First-principles data

Q: What does r2SCAN+rVV10 give for KTeS in I4̄2d?
A: The formation energy per atom is -0.78 eV/atom.

Q: What does HSE06 give for Rb₃Au₃Sb₂ in R3̄m?
A: The calculated band-gap energy is 1.54 eV.

Task: estimate the a calculation of effective masses (r2SCAN on HSE06's structure, without spin-orbit coupling) result for rubidium bisulfide in P2₁/m.
Answer: effective hole mass m_h* along the direction of smallest mass 1.52 mₑ, hole effective mass in the heaviest direction 3.48 mₑ, energy separation to the next band at the valence band maximum 0.05 eV, closest approach in energy of the next band to the lowest conduction band in the vicinity of the CBM 0.60 eV and closest approach in energy of the top valence band to the next lower band around the VBM 0.01 eV

Task: estimate the r²SCAN result for LiUSiO₅ in P2₁/c.
Answer: ρ_calc 5.29 g/cm^3 and cohesive energy of the solid 6.37 eV/atom

Task: estimate the r²SCAN result for CaTa2O6 in Immm.
Answer: formation energy per atom -3.23 eV/atom

Q: What does PBEsol give for LiLa₃Bi₅ in P6₃/mcm?
A: The ρ_calc is 9.33 g/cm^3 and the N(E_F) is 0.61 per eV per atom.

Q: What does r2SCAN+rVV10 with independent particles and HSE06's gap, where absorption reaches 1 per μm give for Ba₂AuInO₅ in P4/mmm (remark: 1.19 eV above the gap)?
A: The photon energy at α = 1 × 10⁴ cm⁻¹ is 3.12 eV.

Q: What does r²SCAN give for Hg₂MoO₄·H₂O in P1?
A: The calculated minimum direct energy gap is 3.13 eV.

As measured, KHg2 (α, KHg2 type, orthorhombic, Imma) has a density of 7.95 g/cm³.
Q: What does r2SCAN+rVV10 give for KHg₂ in P6/mmm?
A: The ρ_calc is 8.48 g/cm^3, the cohesive energy of the solid is 1.07 eV/atom and the N(E_F) is 0.46 per eV per atom.

Experiment gives CsPbF3 (R3c) a volume of 21.84 Å³/atom (diffraction).
Q: What does r²SCAN give for rhombohedral caesium lead fluoride?
A: The atomic volume is 22.1 Å³/atom.

Task: estimate the r2SCAN, of the electrons alone, at long wavelengths result for demicheleite-(Cl) (bismuth thiochloride) in Pnma.
Answer: optical birefringence 0.454 and optical index n 2.591

Q: What does r2SCAN+rVV10 give for InGe₂Se₂Br₃ in R3m?
A: The electron effective mass m* is 1.73 mₑ.

Q: What does r²SCAN give for Cs₆KAgO₂ in P6̄m2?
A: The formation energy per atom is -0.63 eV/atom.

Q: What does r²SCAN give for LiMg2In2 in Cmcm (no spin)?
A: The atomic volume is 21.6 Å³/atom.

Q: What does r²SCAN give for LiCd in Pm3̄m?
A: The ρ_calc is 5.56 g/cm^3, the decomposition energy (negative if stable) is 20 meV per atom, the cohesive energy of the solid is 1.57 eV/atom and the N(E_F) is 0.30 per eV per atom.

Q: What does anisotropic Eliashberg theory in PBEsol give for ReTc in Pmma?
A: The anisotropic Eliashberg T_c is 7.8 K.